Computed values

When a neutral Ga antisite on the As site (GaAs) (site 3 of 4) in Ga6AlAs4Sb3 (space group P1) (28-atom host supercell, chemical potentials taken from the elemental phases) is calculated with HSE06 (remark: doubtful: it includes the strain energy of another functional's geometry), the defect formation energy is 2.3 eV. When the (10-10) surface of AgF (space group P63/mmc) (5.3 Å film) is calculated with PBEsol, the density of states within about 0.2 eV of the Fermi level is 0.234 states/eV per atom. When a neutral Pd antisite on the Ni site (PdNi) (next to 12 Ni) in PdNi7 (space group Fm-3m) (32-atom host supercell, Ni-rich regime) is calculated with r2SCAN, the defect formation energy is -0.3 eV. We ran LDA on the (110) surface of Sn (space group Pa-3) (8.5 Å film) (remark: doubtful: the cells may differ in a second way, such as a distortion that only some of them made, so their differences needn't come from the stated change) and found that its work function is 4.2 eV. Experiment gives Sn (I41/amd) a work function of 4.4 eV (clean surface in vacuum). We ran r2SCAN on CoNi2Si3 (space group P4/mmm) and found that its lattice constant a is 2.783 Å, its lattice constant c is 8.272 Å, its density is 6.752 g/cm³, its mean distance to the nearest neighbour is 2.390 Å and its mean distance from Co to its 8 nearest neighbours is 2.375 Å. When a neutral Al vacancy (VAl) (site 3 of 3) in Zr2NiAl8 (space group P4/mmm) (44-atom host supercell, chemical potentials taken from the elemental phases) is calculated with r²SCAN+rVV10 (remark: doubtful), the defect formation energy is 1.5 eV. When Cd2SnBr6 (space group C2/m) is calculated with r²SCAN+D3(BJ), the lattice constant a is 17.21 Å, the lattice constant b is 4.074 Å and the lattice constant c is 8.031 Å. We ran OFR2 on a (100) slab of Zr4RhGa (space group I422) (16.6 Å slab) and found that its work function is 3.3 eV. We ran PET-OMAD-S (machine-learned potential) on BaMg2Sn2 (space group P4/nmm) and found that its volume is 28 Å³ per atom. When La2Pd4InSi3 (space group P-4m2) is calculated with WC, the density of states within about 0.4 eV of the Fermi level is 0.577 states/eV per atom. We ran PBEsol on TiCoRhAl (space group I-4m2) and found that its volume is 13 Å³ per atom. When MgAg3Ga3 (space group R-3m) is calculated with HSEsol, the theoretical band gap is 0.0 eV. We ran HSE06 on a (001) slab of BaIrAs2 (space group Cmcm) (6.8 Å slab) and found that its density of states within about 0.2 eV of the Fermi level is 0.606 states/eV per atom. When a Sb-on-P substitution (SbP) (next to 4 In) in InGaPAs (space group P-4m2) (on 1 of 8 sublattice sites) is calculated with PBEsol, the substitution energy is 0.7 eV. We ran HSE12s on a (10-10) slab of ZrTaCSn (space group P-3m1) (11.4 Å slab) and found that its work function is 3.6 eV. We ran BEEF-vdW on CoPtCu4 (space group P-3m1) and found that its net moment is 0.3 μB per atom. We ran HISS+SOC on a (100) slab of CsCuSe (space group Cmcm) (10.9 Å slab) and found that its electron affinity is 1.2 eV. When a neutral Tl vacancy (VTl) in Na2AgTlF6 (space group R3) (40-atom host supercell, chemical potentials taken from the elemental phases) is calculated with PBEsol, the defect formation energy is 3.5 eV. When La3ScZn4 (space group P4/mmm) is calculated with PET-MAD-S 1.6 (machine-learned potential), the shear modulus (Hill average) is 17.24 GPa, the Young's modulus (Hill average) is 46.36 GPa, the elastic constant C11 is 59.09 GPa, the elastic constant C12 is 39.09 GPa, the elastic constant C13 is 46.60 GPa and the elastic constant C33 is 70.92 GPa. We ran HSE06 on a (11-20) slab of InAlBP3 (space group P3m1) (5.6 Å slab) and found that its theoretical band gap is 1.2 eV. We ran PBEsol+DMFT on a (110) slab of Ti4Fe5Al (space group P4/mmm) (4.1 Å slab) and found that its largest lasting moment of a d shell in the paramagnet is 1.091 μB, its largest instantaneous moment of a d shell is 2.038 μB and its mass enhancement of the quasiparticles is 1.921. When Zr3PtN (space group Cmcm) is calculated with r2SCAN, the density of states within about 0.4 eV of the Fermi level is 0.531 states/eV per atom. When a (110) slab of La3Zn2Al (thickness ~13 Å, In replacing the outermost Al atoms) is calculated with optB88-vdW, the density of states within about 0.2 eV of the Fermi level is 0.853 states/eV per atom. We ran PET-OMat-S (machine-learned potential) on a (010) slab of NbP2 (space group C2/m) (6.5 Å slab) and found that its surface energy is 1.6 J/m². When the (110) surface of zircon-type ScVO4 (space group I41/amd) (4.8 Å film) is calculated with vdW-DF3-opt2 (remark: doubtful: it includes the strain energy of another functional's geometry), the surface energy is 0.9 J/m². We ran HISS on a Ga-on-Sc substitution (GaSc) in delafossite ScCuO2 (space group R-3m) (on 1 of 7 sublattice sites) (remark: doubtful: the k-points may have missed a band edge, or a crossing of bands) and found that its theoretical widest gap near the Fermi level is 4.335 eV and its theoretical gap between filled and empty levels is 4.335 eV. When undoped ScCuO2 (3-layer polytype, R-3m) is measured, the optical gap is 3.88 eV (powder, UV-vis absorption spectra). When the (110) surface of NaLiZnSe2 (space group C2/m) (3.8 Å film) is calculated with PET-MAD-S 1.6 (machine-learned potential), the surface energy is 0.4 J/m². When a (110) slab of RhAl4Ge (space group I41/amd) (6.3 Å slab) is calculated with r2SCAN, the surface energy is 1.3 J/m². When PrMnGe (space group P4/nmm) is calculated with r2SCAN, the theoretical band gap is 0.0 eV. We ran PET-OMAD-S (machine-learned potential) on Y4Si3Ge3 (space group Cm) and found that its shear modulus (Hill average) is 55.37 GPa, its Young's modulus (Hill average) is 135.3 GPa, its highest zone-centre vibration of the computed cell is 384.2 cm⁻¹, its energy of mixing from Y2Ge3 and Y2Si3 in the Immm structure is 1.475 meV/atom, its Poisson's ratio (Hill average) is 0.222 and its longitudinal speed of sound in a polycrystal is 5.375 km/s. When Ruddlesden–Popper Sr3Ti2O7 is calculated with evGW0@r²SCAN, the theoretical widest gap near the Fermi level is 3.815 eV and the theoretical gap between filled and empty levels is 3.815 eV. As measured, it has a band gap of 3.2 eV (layered perovskite). We ran r2SCAN on Y3Sc2InN6 (space group Pmm2) and found that its hole mass (harmonic mean over directions) is 0.434 m_e, its shear modulus (Hill average) is 123.8 GPa, its Young's modulus (Hill average) is 302.8 GPa, its energy of mixing from YScN2 and YInN2 in the Pmmm structure is 10.00 meV/atom, its Poisson's ratio (Hill average) is 0.223 and its longitudinal speed of sound in a polycrystal is 7.752 km/s.